Computed values

- PbCaHf2O6 (space group P4/mmm): MACE-MPA-0+D3(BJ) (machine-learned potential) lowest zone-center optical phonon frequency (negative if imaginary) -192.3 cm⁻¹
- GaN, isolated sheet: PBE0@PBE computed minimum direct band gap 4.584 eV
- TaNbO4 (space group P-421m): PBEsol density of states N(E) averaged over approximately E_F ± 0.4 eV 0.458 states/eV per atom
- YSc2AlN4 (space group Cm): PBE computed minimum direct band gap 0.679 eV
- Ge5S2Se3 (space group C2/m): r²SCAN a-axis length 12.97 Å, lattice parameter b 3.912 Å, c-axis length 9.560 Å, ρ 5.225 g/cc, mean nearest-neighbour (NN) spacing 2.725 Å, lattice angle β of the conventional cell 119.5 degrees
- MnFe2Pt4Ni5 (space group Pmm2): LDA density of states N(E) averaged over approximately E_F ± 0.4 eV 1.018 states/eV per atom, spin polarisation near the Fermi level -23.04 %, largest local magnetic moment (spin contribution) 3.107 μB
- zinc-blende SiC: r²SCAN atomic volume 10.3 Å^3/atom [experimental value: volume 10.35 Å³/atom (diffraction)]
- ReRu9 (space group P-6m2): LDA density of states N(E) averaged over approximately E_F ± 0.2 eV 0.780 states/eV per atom
- HfTiSi4 (space group F222), under 2.5 GPa: vdW-DF2 density of states N(E) averaged over approximately E_F ± 0.2 eV 0.370 states/eV per atom
- Hf2Ti3SiCN3 (space group Imm2), at 3 GPa: PBEsol distance from C to its farthest first-shell neighbor 2.250 Å, volume change -1.997 %
- Ga4Al2P3As3 (space group Pm): PBEsol (remark: doubtful) average high-frequency dielectric constant 10.88, n_∞ (orientational average) 3.298
- NaCoF4 (space group Cmmm): PBEsol magnetic moment 0.67 μB/atom
- SrInCrO4 (space group I4mm): rSCAN (remark: not the ground state; doubtful: it includes the strain energy of another functional's geometry) E_f -2.24 eV per atom
- Si3Ge2Sn (space group Imm2), (001) in-plane biaxial strain of +1%: PBE computed VBM–CBM gap 0.16 eV
- V2MoO8, isolated sheet, ε_xx = +1%, other strain components zero, x ∥ shortest lattice vector: PBE harmonic mean of the directional hole effective masses 5.681 mₑ, elastic strain energy 0.804 meV/atom, 2D uniaxial stress σ (positive in tension) 0.836 N/m
- Ge2SSe3 (space group C2), +1.6% uniaxial strain along [001], other dimensions held: PET-MAD-S 1.6 (machine-learned potential) (remark: without LO-TO splitting) highest Γ-point phonon frequency 354 cm⁻¹